Calculated properties

BaMnWO6 (P312), -2% uniaxial strain along [11-20]
functional: WC
maximum atom-resolved spin moment: 2.628 Bohr magnetons

monoclinic B2 Cu1 O4 (C2/c, #15)
functional: MS-B86bl
remark: not the ground state
maximum atom-resolved spin moment: 0.706 Bohr magnetons

trigonal Pt1 S8 Sn1 V2 (P3m1, #156)
functional: r2SCAN meta-GGA
maximum atom-resolved spin moment: 1.317 Bohr magnetons

triclinic Cl6 Li1 Ru1 (P-1, #2)
functional: optPBE-vdW
maximum atom-resolved spin moment: 1.609 Bohr magnetons

monoclinic Ca1 Fe1 O1 S1 (P2_1, #4)
functional: r2SCAN meta-GGA
remark: doubtful: differences from other cells or methods may come from unequal k-meshes, smearings or other settings
maximum atom-resolved spin moment: 3.162 Bohr magnetons

trigonal Br1 Fe1 Na1 O6 (P312, #149), on the lattice of NaFeO6I
functional: TASK
maximum atom-resolved spin moment: 3.373 Bohr magnetons

orthorhombic Co1 O6 Pt3 (Cmmm, #65), at 4 GPa
functional: r²SCANh
remark: not the ground state
maximum atom-resolved spin moment: 2.713 Bohr magnetons

TmBi2O4I (P4/mmm)
functional: r2SCAN meta-GGA
maximum atom-resolved spin moment: 1.927 Bohr magnetons

monoclinic Fe1 O3 Sb1 (Pm, #6)
functional: DFT (PBEsol)
remark: not the ground state
maximum atom-resolved spin moment: 3.643 Bohr magnetons

trigonal Ba1 Co1 O6 Si1 (P312, #149)
functional: LAK
remark: not the ground state
maximum atom-resolved spin moment: 1.812 Bohr magnetons

rhombohedral Ba2 Mn2 O8 Sr1 (R-3m, #166)
functional: r²SCAN+rVV10
maximum atom-resolved spin moment: 1.536 Bohr magnetons

monoclinic Br2 H4 Ni1 O2 (C2/m, #12)
functional: HLE16
maximum atom-resolved spin moment: 1.397 Bohr magnetons

hexagonal Te2 V1 (P-6m2, #187), +1% biaxial strain in the (0001) plane
functional: r2SCAN meta-GGA
maximum atom-resolved spin moment: 1.203 Bohr magnetons

rhombohedral C2 Cd1 Ni1 O6 (R-3, #148), +2% biaxial strain in the (0001) plane
functional: vdW-DF-cx
maximum atom-resolved spin moment: 1.592 Bohr magnetons

NbWTiO9 (P3m1), on the lattice of NbWIrO9
functional: HSE06 hybrid DFT
maximum atom-resolved spin moment: 0.605 Bohr magnetons

tetragonal Ag1 Br4 Co1 Cu1 (I-4, #82), +3% uniaxial strain along [110]
functional: DFT-LDA
maximum atom-resolved spin moment: 2.383 Bohr magnetons

cubic F6 Ga2 Mo1 Na1 (Fm-3m, #225)
functional: HISS
maximum atom-resolved spin moment: 1.996 Bohr magnetons

rhombohedral Co1 F6 Zr1 (R-3, #148)
functional: DFT (PBEsol)
maximum atom-resolved spin moment: 2.649 Bohr magnetons

orthorhombic Al3 Ce1 Cu1 (Fmm2, #42)
functional: rev-vdW-DF2
maximum atom-resolved spin moment: 0.581 Bohr magnetons
expt.: Al3 Ce1 Cu1 (I4mm): ordered moment 0.28 μB (for Ce, the largest in an amplitude-modulated structure, below 2.7 K, by neutron diffraction, on a single crystal)

cubic As1 Ni1 Sc1 (F-43m, #216), on the lattice of ScPdAs
functional: DFT (PBEsol)
maximum atom-resolved spin moment: 0.000 Bohr magnetons

orthorhombic Cd1 Mn1 S2 (Pmm2, #25)
functional: DFT-LDA
remark: not the ground state
maximum atom-resolved spin moment: 4.507 Bohr magnetons

Ba2OsBiO6 (R-3), +0.75% uniaxial strain along [1-100]
functional: B3LYP
remark: not the ground state
maximum atom-resolved spin moment: 1.686 Bohr magnetons
energy relative to the unstrained structure: 0.106 meV per atom
tension-positive uniaxial stress: 0.697 GPa

trigonal Ca1 F6 In1 V1 (P312, #149), -1.5% uniaxial strain along [0001]
functional: HSEsol
maximum atom-resolved spin moment: 1.645 Bohr magnetons
energy relative to the unstrained structure: 0.259 meV per atom
tension-positive uniaxial stress: -0.304 GPa

rhombohedral Fe1 K1 Lu2 O6 (R-3, #148)
functional: DFT (PBEsol)
maximum atom-resolved spin moment: 2.264 Bohr magnetons